Simulation summary

NbBi2NaO6 (space group P21/c, #14), (010) surface, 6.0 Å film by r²SCAN+D3(BJ)-ATM => VBM depth below vacuum 6.17 eV
ZnHg2O3 (space group Cmc21, #36), (100) surface, 5.3 Å film by DFT-PBEsol => VBM depth below vacuum 5.37 eV
ZnHg2MgTe4 (space group P3m1, #156), Ag_Zn, 1 in 4 by PET-OMAD-S (machine-learned potential) => substitutional energy 0.87 eV
cubic V2HfO7 (space group Pa-3, #205), C_O (next to 2 V), 1 in 28 by DFT (r2SCAN) => total magnetization of the cell 2 μ_B
Hf5MgN6 (space group C2/m, #12), (010) surface, 14.2 Å film by BEEF-vdW (remark: doubtful: it includes the strain energy of another functional's geometry) => surface energy per unit area 3.08 J/m^2
Mg5CdY8Ag2 (space group I4/mmm) by DFT (r2SCAN) => enthalpy of formation -0.22 eV/atom
Li5NBr2 (space group Immm, #71), (010) surface, 6.0 Å film by DFT-PBEsol => calculated bandgap energy 2.11 eV
Pt2RhB (space group Pmmn, #59), (100) surface, 5.6 Å film by HSE12s => calculated bandgap energy 0.00 eV
Zn5MgO6 (space group C2/m, #12), (100) surface, 12.8 Å film by EV93 => VBM depth below vacuum 4.33 eV
PtFe8 (space group I4/mmm, #139), (100) surface, 4.3 Å film by DFT-PBEsol => density of states within about 0.2 eV of the Fermi energy 1.145 states/eV per atom, spin polarisation of the electronic states near the Fermi level -64.60 %, highest spin magnetic moment among all atomic sites 2.930 μ_B
A15 SnTa3, La_Ta, 1 in 24 by PET-MAD-S 1.6 (machine-learned potential) => substitutional energy 1.88 eV
Gadox (Gd2O2S), (11-20) surface, 7.6 Å film by HSE03 => calculated bandgap energy 3.18 eV; vs expt.: bulk Gd2O2S (P-3m1): optical gap = 4.6 eV (roughly, at an unstated temperature)